Simulation summary

Sr3CaSe8 (P2), +2.4% uniaxial strain along [001]
functional: hybrid DFT (HSE06)
theoretical Eg^dir: 1.437 eV
energy relative to the unstrained structure: 1.468 meV per atom
σ (uniaxial, tension positive): 0.671 GPa

SnPb3Se2S2 (No. 12)
functional: DFT (r2SCAN)
remark: doubtful
electron band mass: 0.13 m_e

cyclohexaselenium (elemental selenium)
functional: vdW-DF3-opt2
lowest zone-centre optic mode frequency (negative when imaginary): 86.20 cm^-1

Ag2BaSiS3Se (No. 1)
functional: hybrid DFT (HSE06)
remark: doubtful
theoretical VBM–CBM gap: 1.84 eV

VCs2I3F (No. 71), uniaxial [010] strain of +3%, laterally clamped
functional: DFT (r2SCAN)
remark: without LO-TO splitting
top zone-centre optical mode: 250 cm^-1

K4Rb4Se3S (No. 6)
functional: DFT (r2SCAN)
enthalpy of formation: -1.28 eV/atom

Mg-Mo-Au compound MgMo2Au3 (No. 123), lattice parameters set to MgMo2Rh3 values
functional: hybrid DFT (HSE06)
density of states within about 0.2 eV of the Fermi energy: 0.553 states/eV per atom

gallium aluminum arsenide GaAl3As4 (No. 156)
functional: PET-OMAD-S (machine-learned potential)
volume per atom: 22.9 Å³/atom

TiZrS4Br4 (No. 5)
functional: rVV10
enthalpy of formation: -1.30 eV/atom

copper yttrium nitride CuY3N (No. 221)
functional: DFT (r2SCAN)
intraband plasma frequency ωp (isotropic average): 2.885 eV
mean ρ0 × λ over crystal directions: 12.91 10⁻¹⁶ Ω m²
Poisson's ratio νH in the Hill approximation: 0.321
aggregate compressional wave velocity VP: 5.008 km s⁻¹
isotropic aggregate VS: 2.574 km s⁻¹
Debye temperature derived from elastic moduli: 309.9 K

magnesia, +1.5% uniaxial deformation along [111]
functional: PBEsol on HSE06 bands+SOC
μn (directional avg., T = 300 K): 312.8 cm2/V·s
electron mobility μe in the loading direction at T = 300 K: 316.4 cm2/V·s
mean electron mobility transverse to the applied stress at 300 K: 311.1 cm2/V·s
expt.: unstrained MgO (rocksalt, Fm-3m): electron mobility 10 cm²/(V s) (300 K, Hall mobility)

Ir-Zn compound Ir7Zn (No. 225)
functional: SOGGA
theoretical VBM–CBM gap: 0.00 eV

Al2InNP2 (No. 44), at a pressure of 2 GPa
functional: hybrid DFT (HSE06)
theoretical VBM–CBM gap: 1.85 eV

BaCo2F6 (P-31m), +2.4% uniaxial strain along [11-20], other dimensions held
functional: r2SCAN0
theoretical VBM–CBM gap: 6.39 eV

CsSbS2 (No. 160)
functional: DFT-PBEsol
theoretical VBM–CBM gap: 0.65 eV

Nb-Ag compound NbAg4 (No. 87), lattice parameters set to NbPd4 values
functional: DFT (r2SCAN)
lowest zone-centre optic mode frequency (negative when imaginary): 141.9 cm^-1

Cd6Ga2N (Fm-3m)
functional: WC
density of states within about 0.2 eV of the Fermi energy: 0.379 states/eV per atom

CdRbKFCl3 (No. 44)
functional: DFT (r2SCAN)
average distance between K and its 9 nearest neighbours: 3.366 Å

BiRbSTe (No. 160)
functional: PET-OMAD-S (machine-learned potential)
VRH shear modulus G: 17.65 GPa
modulus of elasticity (Hill average): 44.49 GPa
C11: 56.08 GPa
C12: 15.62 GPa
C13: 20.61 GPa
C33: 52.49 GPa

Al4PAs3 (No. 25)
functional: DFT-PBEsol
electron band mass: 0.30 m_e

C4F12P2 (No. 2)
functional: rVV10
remark: doubtful
hole effective mass (harmonic mean over directions): 3.089 m_e

MoZrSe3Te (No. 156)
functional: rVV10
volume per atom: 24.8 Å³/atom

4H-zinc(II) sulfide, at a pressure of 7.5 GPa
functional: PET-OMat-S (machine-learned potential)
volume per atom: 18.5 Å³/atom
expt.: ZnS (4-layer polytype, P63mc) at ambient pressure: volume 19.81 Å³/atom (diffraction)

Au2Ga2SeS3 (Cm)
functional: r2SCAN+D3(BJ)
electron band mass: 0.79 m_e